AlB2-type BaGa2 was studied in r2SCAN+D3(BJ), where its D(E) averaged from about 0.4 eV below to about 0.4 eV above EF equals 0.537 states/eV per atom.
WRh2Al (P4/mmm) was studied in LDA, where its lowest zone-center optical phonon frequency (negative if imaginary) equals 145.4 cm-1.
ordered ZrIn0.5Al0.5 (#123) was studied in PET-OMAD-S (machine-learned potential), where its bulk elastic modulus equals 103 GPa.
Within HSE, RbLaIn2Cl6 (#146) is found to have a calculated bandgap energy of 4.43 eV.
Within HSE, Au2SnGeTe4 (Fmm2) is found to have a D(E) averaged from about 0.2 eV below to about 0.2 eV above EF of 0.052 states/eV per atom.
Within OFR2, Nb4CSb2P (#164) is found to have an E_form of -0.50 eV atom⁻¹.
Experimentally, InP (zinc blende, F-43m) has a highest zone-centre phonon of 305 cm⁻¹ (single crystal, 300 K, Raman scattering). Within AM05, wurtzite InP (P63mc) (remark: without LO-TO splitting) is found to have a highest optical phonon frequency at Γ of 324 cm-1.
Ca4Si2Se7S (#6) (+1.6% biaxial strain in the (100) plane, other dimensions held) was studied in r²SCAN, where its strain energy equals 3.211 meV/atom and its half-trace of the in-plane stress tensor (compression negative) equals 1.198 GPa.
Within PET-MAD-S 1.6 (machine-learned potential), α-ThSi2-type LaGe2 (I41/amd) (+1% uniaxial strain along [001]) (remark: without LO-TO splitting) is found to have a highest optical phonon frequency at Γ of 199 cm-1.
PtZrSe3Te (#156) was studied in rVV10, where its calculated bandgap energy equals 0.00 eV.
Experimentally, NbC (Fm-3m) has a band gap of 0 eV (a metal, no gap). Within PBEsol+DMFT, rock-salt NbC (Fm-3m) is found to have a calculated bandgap energy of 0.00 eV.
Within GGA-PBEsol, PtAu2Zn (I-4m2) (remark: without LO-TO splitting) is found to have a highest optical phonon frequency at Γ of 169 cm-1.
InGa2AlP4 (#115) (+1% biaxial strain in the (001) plane, other dimensions held) was studied in GGA-PBEsol, where its strain energy equals 2.081 meV/atom and its half-trace of the in-plane stress tensor (compression negative) equals 1.728 GPa.
InGa2AsSb2 (#156) was studied in BEEF-vdW, where its D(E) averaged from about 0.2 eV below to about 0.2 eV above EF equals 0.093 states/eV per atom.
Within GGA-PBEsol, ZnZrO3 (R3c) is found to have a mean atomic volume of 11.6 Å³ per atom.
CaZn3S2Se2 (#160) was studied in GW (G0W0 from HSE06), where its calculated bandgap energy equals 2.77 eV.
Ti6SnPb (#38) was studied in HSE, where its E_form equals -0.20 eV atom⁻¹.
Within HSE, Mg5ZnSe2Te4 (P3m1) is found to have a calculated bandgap energy of 2.38 eV.
Within PET-OMAD-S (machine-learned potential), ordered CdSe0.25Te0.75 (#6) (-1% biaxial strain in the (001) plane) is found to have a lowest zone-center optical phonon frequency (negative if imaginary) of 24.24 cm-1.
Within WC, CaIn4Bi2 (C2/m) is found to have an E_form of -0.23 eV atom⁻¹.
NbCuAl (P4/nmm) was studied in HISS, where its calculated bandgap energy equals 0.00 eV.
Within GGA-PBEsol, Bi2SiO5 (Cmc21) is found to have an E_form of -1.90 eV atom⁻¹.
TeSeO6 (R-3) was studied in evGW0@r2SCAN, where its calculated bandgap energy equals 2.97 eV.
Within evGW@r2SCAN, ordered Cs1.5Li1.5P (#166) is found to have a calculated bandgap energy of 2.70 eV.